Computed values

r2SCAN meta-GGA gives SnMgCuAgTe4 (No. 82) (uniaxial strain ∥ [001]: -2%) a unit cell dimension a of 6.415 Å, a cell length c of 12.28 Å, a mass density of 5.419 g/cm³, a mean nearest-neighbor separation of 2.656 Å, a shortest Te nearest-neighbour distance of 2.570 Å and a longest center-to-vertex distance in the Te coordination polyhedron of 2.821 Å. r2SCAN meta-GGA gives RbScIn2I6 (R3) a calculated Eg of 1.94 eV. r2SCAN meta-GGA gives InAlIr6V4 (No. 139) a density of states within about 0.4 eV of the Fermi energy of 0.800 states/eV per atom and a maximum zone-centre vibrational frequency of the computational cell of 319.0 cm-1. sX-LDA predicts that LaRh2Zn3 (P6/mmm) has a density of states within about 0.2 eV of the Fermi energy of 0.376 states/eV per atom. Experimentally, unstrained Co2MnSi (full-Heusler, Fm-3m) has a band gap of 0 eV (metallic, no gap). HSE06 hybrid DFT predicts that full-Heusler Co2MnSi ((110)-plane biaxial strain: +3%) has a calculated Eg of 0.00 eV. r2SCAN meta-GGA predicts that La3NOSe2 (No. 12) has a relative permittivity εr (electronic contribution, averaged over directions) of 6.091 and a zero-frequency electronic refractive index (directional average) of 2.468. HSE06 hybrid DFT predicts that Cu2MgSiSe2Te2 (C2) has a calculated lowest direct bandgap of 1.856 eV and a harmonic mean of the directional hole effective masses of 0.362 mₑ. DFT (PBEsol) predicts that HgAg2GeS2TeSe (No. 1) (remark: without LO-TO splitting) has an ω_max(Γ) of 352 cm-1. r2SCAN+rVV10 predicts that Mn7S3Te4 (Imm2) (on the lattice of Zn7S3Te4) has a density of states within about 0.4 eV of the Fermi energy of 0.244 states/eV per atom, a near-EF spin polarization of -48.92 % and a maximum local spin moment of 4.494 μ_B. BLYP gives PdBaGe3 (No. 42) a cell volume per atom of 24.2 A^3/atom. DFT-LDA gives SnAgF6 (No. 2) ((001)-plane biaxial strain: +3%) a minimum optical phonon frequency ω_min at the Γ point (imaginary modes negative) of 110.0 cm-1. rSCAN gives magnesium acetylide (MgC2) (No. 136) a calculated Eg of 2.82 eV. DFT (PBEsol) predicts that Sr2Ta2O7 (Cmcm) (+1.12% shear strain between [100] and [001]) (remark: without LO-TO splitting) has an ω_max(Γ) of 865 cm-1. r2SCAN+D3(BJ) predicts that silicon phosphide (SiP) (No. 164) ((0001)-plane biaxial strain: -1%) has a strain energy per atom of 2.782 meV atom⁻¹ and an average in-plane stress (σxx + σyy)/2 (tensile > 0) of -2.179 GPa. DFT (PBEsol) predicts that Ga3PAs2 (No. 186) has a minimum optical phonon frequency ω_min at the Γ point (imaginary modes negative) of 39.22 cm-1, a κl,avg (300 K) of 28.83 W/m-K, a κL perpendicular to c at room temperature of 32.15 W/m-K, a κL along the c axis at room temperature of 22.18 W/m-K and an isotopically pure lattice thermal conductivity κ_pure at room temperature, averaged over x, y and z of 29.43 W/m-K. AM05 gives GaIn2PdIr2 (No. 107) a density of states within about 0.4 eV of the Fermi energy of 0.284 states/eV per atom. DFT-LDA predicts that Pb2CaBr6 (No. 12) has a calculated Eg of 3.04 eV. PET-MAD-S 1.6+D3(BJ) (machine-learned potential) predicts that Mg8SeSTe6 (Pm) (+1% uniaxial strain along [010]) has a minimum optical phonon frequency ω_min at the Γ point (imaginary modes negative) of 42.55 cm-1. In experiments on Mg3BN3 (P63/mmc), the volume is 12.46 Å³/atom (diffraction). PET-OMAD-S (machine-learned potential) predicts that magnesium boron nitride (Mg3BN3) (No. 123) has a cell volume per atom of 10.7 A^3/atom. SevenNet-0 (machine-learned potential) predicts that RuLiBr4 (No. 82) has a minimum optical phonon frequency ω_min at the Γ point (imaginary modes negative) of 36.69 cm-1. In the lab, SiO2 (P3221) shows a formation enthalpy of -910.94 kJ/mol, or -3.1471 eV/atom (alpha, 298 K). r2SCAN meta-GGA predicts that alpha-quartz silica (No. 154) has a ΔHf of -3.06 eV/atom. rev-vdW-DF2 gives Sc4Ge2Br3Cl (No. 8) a calculated Eg of 0.00 eV. DFT (PBEsol) gives AgCd2Fe (No. 123) ((001)-plane biaxial strain: +3%) a minimum optical phonon frequency ω_min at the Γ point (imaginary modes negative) of 89.04 cm-1. r2SCAN meta-GGA predicts that Ga2In4P3As3 (No. 156) has a ΔHf of -0.38 eV/atom. vdW-DF3-opt1 predicts that Ba2Y2AgAuSe2Te4 (Amm2) has a harmonic mean of the directional hole effective masses of 0.280 mₑ. PBE0 predicts that AuNa4IBrCl (No. 10) (+1.6% strain along the [001] axis, no transverse cell relaxation) has a calculated lowest direct bandgap of 3.514 eV. r2SCAN meta-GGA gives PtCaP (No. 187) a cell volume per atom of 19.9 A^3/atom. rVV10 predicts that Pb3SrO4 (No. 6) has a ΔHf of -1.66 eV/atom. DFT-LDA gives TiAlC2 (P4/mmm) (on the lattice of HfAlC2) a density of states within about 0.2 eV of the Fermi energy of 0.552 states/eV per atom and an average electron speed at the Fermi level of 4.237 10⁵ m/s. r2SCAN+SOC predicts that TaZr2CN (No. 5) has a density of states within about 0.2 eV of the Fermi energy of 0.319 states/eV per atom. GAM predicts that InLi2Na3O4 (No. 5) has a relative permittivity εr (electronic contribution, averaged over directions) of 3.337 and a zero-frequency electronic refractive index (directional average) of 1.827. MS2 gives TiYB4 (No. 47) (superlattice period 1 + 1) (remark: doubtful: it includes the strain energy of another functional's geometry) a ΔHf of -0.74 eV/atom.